DFT results

Q: What does r2SCAN give for Ag<sub>3</sub>BaS<sub>2</sub>F (space group P-6m2)?
A: The calculated band gap E<sub>g</sub> is 1.40 eV.

Task: estimate the PBE result for PbI<sub>2</sub> (lead iodide) (space group P-62c).
Answer: calculated minimum direct band gap 1.92 eV
Measurements on PbI2 (P-3m1) find a band gap of 2.32 eV (298 K, direct).

Task: estimate the PBE result for ScPd2Ag (space group Fm-3m).
Answer: average volume per atom 17.1 Å³ per atom

Q: What does PBE give for the erbium palladium aluminum silicide Er<sub>3</sub>Pd<sub>2</sub>Al<sub>3</sub>Si (space group P-62m) (remark: 4f moments left out)?
A: The total magnetic moment per atom is 0.00 μ_B/atom.

Q: What does r²SCAN+rVV10 give for NaN3 (space group C2/m)?
A: The bulk modulus is 30 GPa.
As measured, it has a bulk modulus of 17.56 GPa (equation of state).

Q: What does r2SCAN give for YCu<sub>2</sub>GeSi (space group I4mm)?
A: The bulk modulus is 118 GPa.

Q: What does r2SCAN give for V<sub>2</sub>ZnC MAX phase?
A: The calculated band gap E<sub>g</sub> is 0.00 eV.

Q: What does PBE give for rocksaline MgWN<sub>2</sub>?
A: The average volume per atom is 10.1 Å³ per atom.

Q: What does r2SCAN give for intermetallic Re<sub>3</sub>Ru<sub>2</sub>Be (space group P-62m)?
A: The shear modulus G is 107 GPa and the Young's modulus is 290 GPa.

Task: estimate the r²SCAN+U result for CrIClF (space group Fddd).
Answer: total magnetic moment per atom 0.00 μ_B/atom

Q: What does r2SCAN give for the silver lanthanum lutetium sulfide Ag<sub>2</sub>LaLuS<sub>4</sub> (space group Pc)?
A: The shear modulus G is 21 GPa and the Young's modulus is 55 GPa.

Task: estimate the HSE06 result for MgSe (space group P4332).
Answer: calculated minimum direct band gap 2.52 eV
Experimentally, MgSe (zinc blende, F-43m) has a band gap of 4.05 eV (300 K).

Q: What does r2SCAN give for Y<sub>2</sub>MgGeO<sub>6</sub> (space group P2<sub>1</sub>/c)?
A: The total magnetic moment per atom is 0.00 μ_B/atom.

Q: What does r²SCAN+U+rVV10 give for the lithium vanadium molybdenum oxide Li<sub>5</sub>V<sub>2</sub>Mo<sub>3</sub>O<sub>10</sub> (space group P1)?
A: The calculated density is 5.09 g/cc and the ΔE vs. competing phases is 25 meV per atom.

Task: estimate the r2SCAN result for the potassium magnesium palladium fluoride K<sub>2</sub>MgPdF<sub>6</sub> (space group Pmma).
Answer: formation enthalpy -2.80 eV per atom

Q: What does PBE give for B7PO12 (space group P1)?
A: The calculated density is 0.84 g/cc, the ΔE vs. competing phases is 31 meV per atom and the E<sub>coh</sub> per atom is 6.51 eV per atom.